Calculated properties

With BEEF-vdW, we obtain for YIn2Te2S2 [Cm, No. 8] (in the unit cell of ScIn2Te2S2) a density of states within about 0.2 eV of the Fermi energy of 0.323 states/eV per atom. Calculations on YIn2ScN4 [Pm] with PBEsol (remark: without LO-TO splitting) yield a top zone-centre optical mode of 616 cm⁻¹. Calculations on LaRh2ZnIn2 [Cccm, No. 66] with PBEsol yield a formation enthalpy of -0.47 eV per atom. Calculations on ZrAg2 [I4/mmm] with optB88-vdW yield a density of states within about 0.2 eV of the Fermi energy of 0.580 states/eV per atom and a Fermi velocity averaged over the Fermi surface of 2.412 10⁵ m/s. With r2SCAN, we obtain for PtGaGe [F-43m, No. 216] a bulk modulus K of 132 GPa. With r2SCAN, we obtain for RbClF2 [R-3m, No. 166] a softest optical mode frequency at q = 0 (negative if unstable) of 62.63 cm⁻¹, a direction-averaged optical dielectric constant of 2.008, a mean long-wavelength refractive index of 1.417 and a double refraction (ne − no) of 0.237. With GFN1-xTB (tight binding), we obtain for Mo3WSe12 [R-3] a maximum zone-centre phonon frequency ω_max of the modelled cell of 255.3 cm⁻¹ and a WSe3–MoSe3 mixing energy (Im-3 endmembers as reference) of -6.095 meV atom⁻¹. Calculations on ordered Sn0.25Si0.5Ge0.25 [Cm, No. 8] with evGW0@r2SCAN yield a calculated band-gap energy of 0.81 eV. Calculations on AgAuS2 [C2/m, No. 12] with r2SCAN+D3(BJ) yield a density of states within about 0.2 eV of the Fermi energy of 0.096 states/eV per atom. Calculations on TiTa2W3 [P4/mmm] with optB86b-vdW yield a formation enthalpy of -0.04 eV per atom. With PET-OMat-S+D3(BJ) (machine-learned potential), we obtain for SnBiTe3 [R-3, No. 148] a second-order elastic constant C44 of 11.45 GPa and a Poisson's ratio from the Hill-averaged bulk and shear moduli of 0.240. Calculations on W3Cr5 [P4/mmm] (on the lattice of V3Cr5) with PBEsol (remark: without LO-TO splitting) yield a top zone-centre optical mode of 371 cm⁻¹. With r2SCAN+D3(BJ), we obtain for ordered Al0.75In0.25P0.25As0.25Sb0.5 [Amm2, No. 38] (remark: without LO-TO splitting) a top zone-centre optical mode of 389 cm⁻¹. With AM05, we obtain for ZrTa2C [C2/m, No. 12] a density of states within about 0.4 eV of the Fermi energy of 0.535 states/eV per atom. Calculations on CdLaYAl [F-43m, No. 216] with MACE-MPA-0 (machine-learned potential) (remark: without LO-TO splitting) yield a top zone-centre optical mode of 179 cm⁻¹. With r2SCAN+SOC, we obtain for CaPtPb2O6 [Cmmm, No. 65] (remark: doubtful) a density of states within about 0.2 eV of the Fermi energy of 0.165 states/eV per atom. Calculations on Ta6O [C2/m, No. 12] ((001)-plane biaxial strain: +1.2%) with SevenNet-0 (machine-learned potential) yield a cell volume per atom of 16.8 A^3/atom. Calculations on Cd2SeS [P-4m2] (1 + 1 superlattice) with PBEsol yield a κL perpendicular to c at 300 K of 9.852 W/(m·K) and a c-axis lattice thermal conductivity at 300 K of 9.501 W/(m·K). Calculations on Mg2Mo3O8 [P63mc, No. 186] with r2SCAN (remark: doubtful: the cells may differ in a second way, such as a distortion that only some of them made, so their differences needn't come from the stated change) yield a formation enthalpy of -2.37 eV per atom. With r2SCAN+rVV10, we obtain for Al2S3 (aluminium sulfide) [Cc, No. 9] a cell volume per atom of 21.4 A^3/atom. With PBEsol, we obtain for Li4Be4AsP3 [Imm2] a me* of 0.26 m_e. With PBEsol, we obtain for Zr2N2O [I4/mmm] (remark: doubtful) a me* of 0.32 m_e. With r2SCAN, we obtain for Mg2IrCu3 [R-3m, No. 166] a calculated band-gap energy of 0.00 eV. With r2SCAN, we obtain for Al3GaP2As2 [Amm2] (+1.6% uniaxial strain along [100]) (remark: without LO-TO splitting) a top zone-centre optical mode of 421 cm⁻¹. With PBEsol, we obtain for ordered Ga1.75Al0.25NP [P3m1, No. 156] a modulus of rigidity (Hill average) of 58.86 GPa, a Hill-averaged Young's modulus of 150.7 GPa, a second-order elastic constant C11 of 187.5 GPa, a second-order elastic constant C12 of 73.53 GPa, a second-order elastic constant C13 of 67.79 GPa and a second-order elastic constant C33 of 236.5 GPa. Calculations on CoSb2-type iridium pernitride ((010)-plane biaxial strain: -2.4%) with PBEsol yield an energy relative to the unstrained structure of 32.88 meV atom⁻¹ and a mean in-plane stress (negative in compression) of -25.54 GPa. With PBEsol, we obtain for zinc metasilicate ilmenite (-0.75% strain applied along the [1-100] axis) a cell volume per atom of 9.0 A^3/atom. Experimentally, unstrained ZnSiO3 (C2/c) has a volume of 11.05 Å³/atom (diffraction). Calculations on ZrCu2SiGe [Cmcm, No. 63] with r2SCAN+SOC yield a cell volume per atom of 14.8 A^3/atom. With GFN1-xTB (tight binding), we obtain for Nb [Fd-3m] an energy relative to bcc of 225.2 meV atom⁻¹. Calculations on SrCdNBr [R-3m, No. 166] with LDA yield a softest optical mode frequency at q = 0 (negative if unstable) of 25.95 cm⁻¹. With HSE06, we obtain for hexagonal cadmium sulphide (ε = +2% along [0001], all other strain components zero) a calculated band-gap energy of 2.12 eV. Experimentally, unstrained CdS (greenockite, P63mc) has a band gap of 2.4 eV. Calculations on ZrMn2As2 [I4/mmm, No. 139] with TPSS yield a magnetic moment per atom of 1.05 μB per atom.